First-principles data

PBE+D3(BJ) run on NbMo2S3Se3 [Cm, No. 8] finished: E_f = -0.9 eV atom⁻¹
r2SCAN run on moganite (SiO2) finished: E_f = -3.1 eV atom⁻¹; vs measured: SiO2 (α-quartz, P3121): formation enthalpy -911 kJ/mol (298 K)
PBE run on Mn6ZnGaN2 [Fm-3m, No. 225] (remark: doubtful: it includes the strain energy of another functional's geometry) finished: E_f = -0.2 eV atom⁻¹
PET-OMAD-S (machine-learned potential) run on Ca2ZnSn [Amm2, No. 38] finished: E_f = -0.5 eV atom⁻¹
MACE-MPA-0 (machine-learned potential) run on HfSiO4 [P21, No. 4] finished: E_f = -3.2 eV atom⁻¹; vs measured: HfSiO4 (I41/amd): formation enthalpy -2050 kJ/mol (powder, 298 K, drop solution calorimetry)
PBEsol run on KNaTiO3 [C2/c, No. 15] finished: E_f = -2.5 eV atom⁻¹
PBE+D3(BJ) run on Li3PSeS3 [Cm, No. 8] (remark: doubtful: it includes the strain energy of another functional's geometry) finished: E_f = -1.0 eV atom⁻¹
PW91 run on LaRu2P2 [I4/mmm, No. 139] finished: E_f = -1.0 eV atom⁻¹
PBE+D3(BJ) run on HfTe2 [P-3m1, No. 164] finished: E_f = -0.8 eV atom⁻¹
PBE run on K2AlInTe4 [I-42m, No. 121] finished: E_f = -0.8 eV atom⁻¹
r2SCAN run on AlIn2NP2 [Pm, No. 6] finished: E_f = -0.4 eV atom⁻¹
PBE run on ScOs2 [P63/mmc] finished: E_f = -0.4 eV atom⁻¹
PBEsol run on CsCNO [Pnma, No. 62] finished: E_f = -1.0 eV atom⁻¹
SevenNet-l3i5+D3(BJ) (machine-learned potential) run on Sn2PtS4Se2 [C2/m], sheet, 1 layer finished: E_f = -0.4 eV atom⁻¹
SevenNet-0 (machine-learned potential) run on In2GaAl3P6 [P31m, No. 157] finished: E_f = -0.5 eV atom⁻¹
SevenNet-0 (machine-learned potential) run on Hf6ZrTiO16 [Amm2, No. 38] finished: E_f = -3.4 eV atom⁻¹
rSCAN run on MoSeTe [P-6m2, No. 187] (remark: doubtful: it includes the strain energy of another functional's geometry) finished: E_f = -0.5 eV atom⁻¹
PBEsol+D3(BJ) run on NaLiH4N2 [Fdd2] (remark: doubtful: it includes the strain energy of another functional's geometry) finished: E_f = -0.5 eV atom⁻¹
PBEsol run on FeNi2C [Cc, No. 9] finished: E_f = 0.0 eV atom⁻¹
r2SCAN run on ordered Sn0.5Ge0.5 [Imm2, No. 44] (remark: doubtful: it includes the strain energy of another functional's geometry) finished: E_f = 0.1 eV atom⁻¹
PBE run on MgCd4STe4 [Cm, No. 8] finished: E_f = -0.6 eV atom⁻¹
vdW-DF-cx run on orthorhombic NiGe finished: E_f = -0.3 eV atom⁻¹
r2SCAN+D3(BJ) run on AsSbS3 [C2/m, No. 12] finished: E_f = -0.3 eV atom⁻¹
PBE run on Ca3MgF8 [Pm-3m, No. 221] (remark: doubtful: it includes the strain energy of another functional's geometry) finished: E_f = -3.8 eV atom⁻¹
PBE run on Sc4InB2N7 [Cm, No. 8] finished: E_f = -1.0 eV atom⁻¹
r2SCAN run on ZrGeSi4O12 [C222, No. 21] finished: E_f = -2.8 eV atom⁻¹
LDA run on vacancy-ordered double perovskite Rb2WCl6 finished: E_f = -1.6 eV atom⁻¹; vs measured: formation enthalpy -1429 kJ/mol (single crystal, 298 K)
PBEsol run on Hf2ZrC3 [Immm, No. 71] finished: E_f = -1.0 eV atom⁻¹
r2SCAN run on ZnNi3O4 [Pm-3m, No. 221] (remark: not the ground state; doubtful) finished: E_f = -1.2 eV atom⁻¹
r2SCAN run on Mg3ZnCd4S8 [Pm, No. 6] (remark: doubtful: it includes the strain energy of another functional's geometry) finished: E_f = -1.1 eV atom⁻¹
PBEsol run on ScAl2N3 [Cc, No. 9] (remark: doubtful: it includes the strain energy of another functional's geometry) finished: E_f = -1.6 eV atom⁻¹
SCAN run on In2GaAl2Sb5 [Cm] (remark: doubtful: it includes the strain energy of another functional's geometry) finished: E_f = -0.2 eV atom⁻¹